{"compound": "ordered KTe0.75Se0.25", "space_group": "Pm", "method": "r2SCAN", "average of the 11 shortest interatomic distances from the K site [angstrom]": 3.639}
{"compound": "IrPTe", "space_group": "Pmn21", "method": "MACE-MPA-0 (machine-learned potential)", "volume [Å³/atom]": 19.7}
{"compound": "CdGa4P4S", "space_group": "R3m", "system": "+1.5% biaxial strain in the (10-10) plane", "method": "HSE06", "c-axis length [angstrom]": 49.21, "mass per unit volume [g/cc]": 4.197, "average nearest-neighbor distance [angstrom]": 2.381, "shortest Ga nearest-neighbour distance [angstrom]": 2.321, "d_max from Ga to its first coordination shell [angstrom]": 2.405, "(10-10) out-of-plane strain [%]": -0.792}
{"compound": "alpha-O", "space_group": "C2/m", "system": "started as C2/c", "method": "r2SCAN", "remark": "doubtful: it includes the strain energy of another functional's geometry", "relative energy vs. the C2/m polymorph [meV per atom]": -1.92}
{"compound": "Ir4P3Sr", "space_group": "P4/mmm", "method": "BLYP", "mean density of states in a window of roughly ±0.2 eV centred on E_F [states/eV per atom]": 0.429}
{"compound": "Cd3STe2", "space_group": "Imm2", "system": "-3% biaxial strain in the (001) plane, other dimensions held", "method": "LDA", "harmonic mean of the directional hole effective masses [m₀]": 0.150, "energy relative to the unstrained structure [meV per atom]": 20.53, "average of the two in-plane principal stresses (tension taken as positive) [GPa]": -3.860}
{"compound": "trititanium aluminide", "space_group": "P63/mmc", "system": "-2.4% biaxial strain in the (10-10) plane", "method": "r²SCAN+D3(BJ)-ATM", "volume [Å³/atom]": 15.9, "measured": "unstrained Ti3Al (P63/mmc): volume = 16.72 Å³/atom (300 K, diffraction)"}
{"compound": "Ti4MoWSe2Te10", "space_group": "Cm", "system": "-1% uniaxial strain along [010]", "method": "r²SCAN+rVV10", "unit cell dimension a [angstrom]": 13.93, "b [angstrom]": 10.80, "c-axis length [angstrom]": 6.305, "mass per unit volume [g/cc]": 6.767, "average nearest-neighbor distance [angstrom]": 2.650, "shortest Te nearest-neighbour distance [angstrom]": 2.726}
{"compound": "TaNbI6Br2", "space_group": "C2", "system": "-1.5% uniaxial strain along [010]", "method": "r²SCAN+D3(BJ)", "theoretical VBM–CBM gap [eV]": 0.31}
{"compound": "Ge2HfO8Si", "space_group": "Pmmn", "method": "AM05", "harmonic mean of the directional hole effective masses [m₀]": 1.528}
{"compound": "scandium monophosphide", "space_group": "P63/mmc", "system": "started as wurtzite", "method": "PBEsol", "volume [Å³/atom]": 22.4, "measured": "ScP (Fm-3m): volume = 18.74 Å³/atom (diffraction)"}
{"compound": "rocksalt gallium mononitride", "system": "+0.75% biaxial strain in the (110) plane", "method": "GFN1-xTB (tight binding)", "volume [Å³/atom]": 11.1, "measured": "unstrained GaN (P63mc): volume = 11.52 Å³/atom (diffraction)"}
{"compound": "NiOs2W", "space_group": "P4/mmm", "method": "PBEsol", "Debye temperature from elastic constants [K]": 434.3}
{"compound": "Al6AsP4Sb", "space_group": "C222", "method": "vdW-DF-C09", "remark": "doubtful", "average electron effective mass [m₀]": 0.29}
{"compound": "CoCuRh4Ru2", "space_group": "C222", "method": "PBEsol", "lowest Γ-point phonon frequency excluding acoustic modes (imaginary reported as negative) [cm-1]": 115.5}
{"compound": "AgAu4Ca2Sn3", "space_group": "P-4m2", "method": "r²SCAN-L", "mean density of states in a window of roughly ±0.2 eV centred on E_F [states/eV per atom]": 0.432}